Simulation summary

| formula | measured | method | G [GPa] | E [GPa] |
|---|---|---|---|---|
| calcite (CaCO₃) | shear modulus 32 GPa (295 K, Voigt-Reuss-Hill average of measured elastic constants), Young's modulus 88.3 GPa (polycrystal, pressed powder compact, 8 um particles, extrapolated to zero porosity, beam bending) | PBE | 32 | 83 |